DFT results

tetragonal silica (I41/amd), uniaxial [100] strain of -2.4%; HSE06@PBE; calculated band gap 8.01 eV; vs expt.: unstrained SiO2 (α-quartz, P3121): band gap = 8.9 eV
rhombohedral silver bismuth sulfide (R-3m); HSE06@PBE; calculated band gap 1.07 eV; vs expt.: AgBiS2 (alloy, Fm-3m): band gap = 0.79 eV (photothermal deflection spectroscopy)
monoclinic CoV2P2O10 (P21/c); PBE+U; volume 11.8 Å³ per atom
orthorhombic Pb2SbNbO6 (Amm2), +0.8% biaxial strain parallel to (001); SevenNet-0 (machine-learned potential); volume 17.0 Å³ per atom
cubic PbAsO3 (Fm-3m); DFT-PBEsol; formation energy -1.08 eV per atom
cubic Ge7C (P-43m); SevenNet-l3i5 (machine-learned potential); volume 21.0 Å³ per atom
PbTi2NbO6 (R32); DFT-r2SCAN; magnetic moment 0.10 μB per atom
YScAlInN4 (Cm), +1.2% uniaxial strain along [001]; DFT-r2SCAN; hole mass (harmonic mean over directions) 0.712 m_e; energy relative to the unstrained cell 0.667 meV/atom; uniaxial stress, positive in tension 1.605 GPa
rhombohedral GeNbO4 (R-3m); MACE-MPA-0 (machine-learned potential); lowest optical phonon at the zone centre (negative if imaginary) -210.9 cm⁻¹
monoclinic W-Mo compound W4Mo3 (C2/m), uniaxial [001] strain of +1.5%; PET-OMat-S (machine-learned potential); energy relative to the unstrained cell 3.782 meV/atom; uniaxial stress, positive in tension 5.000 GPa
PtIrNi2Si4 (Pm); revPBE; density of states within about 0.2 eV of the Fermi level 0.284 states/eV per atom
chalcopyrite copper gallium diselenide (I-42d), uniaxial [001] strain of +1%; PBEsol+D3(BJ); lowest optical phonon at the zone centre (negative if imaginary) 55.52 cm⁻¹
monoclinic ordered Hf0.25Zr0.75N (C2/m), uniaxial [100] strain of -3%; DFT-r2SCAN; volume 11.8 Å³ per atom
cubic potassium hexafluorosilicate (Fm-3m), uniaxial [001] strain of +1.6%; DFT-PBE; calculated band gap 7.13 eV; vs expt.: unstrained K2SiF6 (Fm-3m): optical gap = 9.6 eV (powder, 7.3 K, exciton peak in synchrotron VUV luminescence excitation spectrum)
tetragonal samarium titanium aluminum oxide (Sm2TiAlO6) (P4/mmm), pressurized to 4.5 GPa; SCAN; calculated band gap 0.00 eV
monoclinic tungsten titanium molybdenum silicide (W3Ti4MoSi8) (Pm), +1.6% biaxial strain parallel to (010); LAK; density of states within about 0.4 eV of the Fermi level 0.584 states/eV per atom